formula & symmetry & functional & volume [Å³/atom] & expt. \\
\hline
RbRu2O6 & Fd-3m & r2SCAN meta-GGA & 14.2 & - \\
ZrMo2O8 & P-31c & r²SCAN+rVV10 & 15.3 & ZrMo2O8 (C2/c): volume = 13.00 Å³/atom (diffraction) \\
RbNa2Ba2H4Br2F & #139 & r2SCAN meta-GGA & 21.7 & - \\
Ta2Co9Ga & #164 & r2SCAN meta-GGA & 11.7 & - \\